At the r2SCAN level, LaPtSi [I41md] shows a volumetric mass density of 9.011 g/cm³, an average nearest-neighbor distance of 2.693 Å, an a-axis length of 4.280 Å, a lattice constant c of 14.57 Å and a mean distance between the platinum site and the 3 closest atoms of 2.450 Å. As measured, it has a = 4.247, c = 14.521 Å (powder XRD).